{"compound": "ZnCo2O4", "space_group": "Fd-3m", "method": "r²SCAN+U", "volume [Å³/atom]": 9.4}
{"compound": "Pb2NiUS5 (lead nickel uranium sulfide)", "space_group": "No. 36", "method": "r2SCAN", "volume [Å³/atom]": 23.6}
{"compound": "YPd9Zn2 intermetallic", "space_group": "No. 123", "method": "r2SCAN", "volume [Å³/atom]": 15.4}
{"compound": "Na5Dy4Si4O16F", "space_group": "I-4", "method": "r2SCAN", "volume [Å³/atom]": 12.0}
{"compound": "Ba2AgS2I2", "space_group": "I4/mmm", "method": "r²SCAN+rVV10", "volume [Å³/atom]": 31.5}
{"compound": "Sr3Mg2Bi4 intermetallic", "space_group": "No. 12", "method": "r²SCAN+rVV10", "volume [Å³/atom]": 33.1}
{"compound": "Hf6TaIn5 intermetallic", "space_group": "No. 65", "method": "r2SCAN", "volume [Å³/atom]": 21.2}
{"compound": "V3RhAu intermetallic", "space_group": "No. 107", "method": "r2SCAN", "volume [Å³/atom]": 14.2}
{"compound": "Mg2Rh3Al9", "space_group": "C2/c", "method": "r2SCAN", "volume [Å³/atom]": 16.0}
{"compound": "MnTa4Se8 (manganese tantalum selenide)", "space_group": "No. 216", "method": "r2SCAN", "volume [Å³/atom]": 22.2}
{"compound": "Sb1 Sc1 Se1 Y1", "space_group": "No. 160", "method": "r²SCAN+rVV10", "volume [Å³/atom]": 24.8}
{"compound": "ordered Cs0.5Li0.5BaI3", "space_group": "No. 146", "method": "r²SCAN+rVV10", "volume [Å³/atom]": 48.9}
{"compound": "AuCu3-type uranium trialuminide", "method": "r2SCAN", "volume [Å³/atom]": 19.7, "lab value": "volume = 19.23 Å³/atom (diffraction)"}
{"compound": "K2Ag2CaCl6", "space_group": "C2/m", "method": "r²SCAN+rVV10", "volume [Å³/atom]": 27.7}
{"compound": "CsTlNiBr6 (cesium thallium nickel bromide)", "space_group": "No. 149", "method": "r²SCAN+U+rVV10", "volume [Å³/atom]": 36.6}
{"compound": "Ba2Ag2CuMgF14", "space_group": "C2/c", "method": "r2SCAN", "volume [Å³/atom]": 13.5}
{"compound": "Ce2UTaN6", "space_group": "P21/c", "method": "r2SCAN", "volume [Å³/atom]": 13.7}
{"compound": "Y2CoAl8", "space_group": "P4/mmm", "method": "r2SCAN", "volume [Å³/atom]": 17.8}
{"compound": "Cu4Zn8In intermetallic", "space_group": "No. 139", "method": "r2SCAN", "volume [Å³/atom]": 14.1}
{"compound": "As1 Ba2 F2 Sb1 Zn2", "space_group": "No. 99", "method": "r2SCAN", "volume [Å³/atom]": 22.8}
{"compound": "Zr2TaFe intermetallic", "space_group": "No. 99", "method": "r2SCAN", "volume [Å³/atom]": 18.6}
{"compound": "Cr2RuRh intermetallic", "space_group": "No. 59", "method": "r2SCAN", "volume [Å³/atom]": 13.3}
{"compound": "BaThSb2", "space_group": "R-3m", "method": "r²SCAN+rVV10", "volume [Å³/atom]": 37.5}
{"compound": "Y5Mn2Bi intermetallic", "space_group": "No. 140", "method": "r2SCAN", "volume [Å³/atom]": 27.1}
{"compound": "SrYZn2", "space_group": "P4/mmm", "method": "r2SCAN", "volume [Å³/atom]": 25.3}
{"compound": "SrZn3Ti4O12 (strontium zinc titanium oxide)", "space_group": "No. 204", "method": "r2SCAN", "volume [Å³/atom]": 10.4}
{"compound": "BaYNiSe3 (barium yttrium nickel selenide)", "space_group": "No. 63", "method": "r²SCAN+rVV10", "volume [Å³/atom]": 25.2}
{"compound": "C10H14Cl4N4Zn", "space_group": "No. 15", "method": "r²SCAN+rVV10", "volume [Å³/atom]": 11.4}
{"compound": "C2H3O3PPb", "space_group": "No. 148", "method": "r²SCAN+rVV10", "volume [Å³/atom]": 12.8, "lab value": "volume = 13.22 Å³/atom (296 K, diffraction)"}
{"compound": "AgZn14Ga", "space_group": "Amm2", "method": "r2SCAN", "volume [Å³/atom]": 14.9}
{"compound": "Zr2CuP", "space_group": "P21/m", "method": "r2SCAN", "volume [Å³/atom]": 17.1}
{"compound": "Ti2IrCu intermetallic", "space_group": "No. 63", "method": "r2SCAN", "volume [Å³/atom]": 14.6}